## TiRh₂Ge₂ (space group No. 139), (001) plane strained biaxially by +1%
PET-OMat-S (machine-learned potential) results
remark: without LO-TO splitting
highest Γ-point phonon frequency: 323 cm^-1

## In₄AlP₄As (space group No. 44), (010) plane strained biaxially by -1.5%
HSE06 hybrid DFT results
remark: without LO-TO splitting
highest Γ-point phonon frequency: 412 cm^-1

## CuCd₂GaS₄ (space group No. 82)
HSE12s results
remark: without LO-TO splitting
highest Γ-point phonon frequency: 351 cm^-1

## Rb2AgRhH6 (space group P-3m1)
r2SCAN meta-GGA results
remark: without LO-TO splitting
highest Γ-point phonon frequency: 1828 cm^-1

## Ca₂DyO₃ (space group No. 164)
MACE-MPA-0 (machine-learned potential) results
remark: without LO-TO splitting
highest Γ-point phonon frequency: 362 cm^-1

## In₂AlAs₂Sb (space group No. 119), at 1.5 GPa
DFT (PBEsol) results
remark: without LO-TO splitting
highest Γ-point phonon frequency: 331 cm^-1

## LaCuSe₂ (space group No. 12)
PET-OMAD-S (machine-learned potential) results
remark: without LO-TO splitting
highest Γ-point phonon frequency: 196 cm^-1

## SnSi2Ge3 (space group Cm), +1% biaxial strain in the (001) plane
GFN1-xTB (tight binding) results
remark: without LO-TO splitting
highest Γ-point phonon frequency: 394 cm^-1

## MoGeSi (space group No. 107)
DFT (PBEsol) results
remark: without LO-TO splitting
highest Γ-point phonon frequency: 362 cm^-1

## Cu2ZnSnS3Se (space group P1), +2% uniaxial strain along [010], other dimensions held
PET-OMAD-S+D3(BJ) (machine-learned potential) results
remark: without LO-TO splitting
highest Γ-point phonon frequency: 331 cm^-1

## Ga₃Al₂AsSb₄ (space group No. 44), +1.5% uniaxial deformation along [010], cell otherwise fixed
HSE06 hybrid DFT results
remark: without LO-TO splitting
highest Γ-point phonon frequency: 344 cm^-1

## gamma-molybdenum monocarbide
r2SCAN meta-GGA results
remark: without LO-TO splitting
highest Γ-point phonon frequency: 607 cm^-1

## MgCd₂ZnO₄ (space group No. 25)
PET-MAD-S 1.6+D3(BJ) (machine-learned potential) results
remark: without LO-TO splitting
highest Γ-point phonon frequency: 536 cm^-1

## TaNi₂Si₂ (space group No. 139), constrained to the HfNi₂Si₂ lattice
HSEsol results
remark: without LO-TO splitting
highest Γ-point phonon frequency: 534 cm^-1

## Rb2NaInF6 (space group I4/m), +3.6% biaxial strain in the (110) plane, other dimensions held
r2SCAN meta-GGA results
remark: doubtful; without LO-TO splitting
highest Γ-point phonon frequency: 488 cm^-1

## BaSr3H4As4 (space group Imm2)
PET-MAD-S 1.6 (machine-learned potential) results
remark: without LO-TO splitting
highest Γ-point phonon frequency: 2371 cm^-1

## CuAgIn2S4 (space group I-4)
PET-OMat-S (machine-learned potential) results
remark: without LO-TO splitting
highest Γ-point phonon frequency: 300 cm^-1

## IrPtAl2 (space group Pmmm)
DFT (PBEsol) results
remark: without LO-TO splitting
highest Γ-point phonon frequency: 406 cm^-1

## YMn2Si2 (space group I4/mmm)
PET-OMat-S (machine-learned potential) results
remark: without LO-TO splitting
highest Γ-point phonon frequency: 377 cm^-1

## InGa₅B₂N₈ (space group No. 160)
MACE-MPA-0 (machine-learned potential) results
remark: without LO-TO splitting
highest Γ-point phonon frequency: 1087 cm^-1

## ZrSn₂Se₆ (space group No. 12)
r²SCAN+D3(BJ) results
remark: without LO-TO splitting
highest Γ-point phonon frequency: 253 cm^-1

## HfTiS3Se (space group Cm)
rVV10 results
remark: doubtful: it relaxed to a cell whose proportions differ from the given one's by over 8%; without LO-TO splitting
highest Γ-point phonon frequency: 328 cm^-1

## BeSn₂ZnTe₄ (space group No. 12)
DFT (PBEsol) results
remark: without LO-TO splitting
highest Γ-point phonon frequency: 217 cm^-1

## titanium nitride iodide (space group No. 129)
r²SCAN+D3(BJ) results
remark: without LO-TO splitting
highest Γ-point phonon frequency: 666 cm^-1

## SrCa₃Ag₆Ga₂ (space group No. 160)
DFT (PBEsol) results
remark: without LO-TO splitting
highest Γ-point phonon frequency: 191 cm^-1

## Cd₅S₂Se₂Te (space group No. 160)
PET-MAD-S 1.6 (machine-learned potential) results
remark: without LO-TO splitting
highest Γ-point phonon frequency: 237 cm^-1

## SrMgPdZn (space group No. 160)
HSE06 hybrid DFT results
remark: without LO-TO splitting
highest Γ-point phonon frequency: 285 cm^-1

## Li₂NaInCl₆ (space group No. 146), (101̄0) plane strained biaxially by -0.8%
DFT (PBEsol) results
remark: without LO-TO splitting
highest Γ-point phonon frequency: 290 cm^-1

## GeO2 (space group Pna21)
DFT (PBEsol) results
remark: without LO-TO splitting
highest Γ-point phonon frequency: 910 cm^-1
experimental value: GeO2 (rutile, P42/mnm): highest zone-centre phonon = 870 cm⁻¹ (single crystal, nonpolarized backscattering Raman)

## Zr₂BC (space group No. 38)
HSE06 hybrid DFT results
remark: without LO-TO splitting
highest Γ-point phonon frequency: 577 cm^-1

## CaCd₂ZnTe₄ (space group No. 160)
DFT-LDA results
remark: without LO-TO splitting
highest Γ-point phonon frequency: 231 cm^-1

## β-cuprous mercuric iodide
HSE06 hybrid DFT results
remark: without LO-TO splitting
highest Γ-point phonon frequency: 126 cm^-1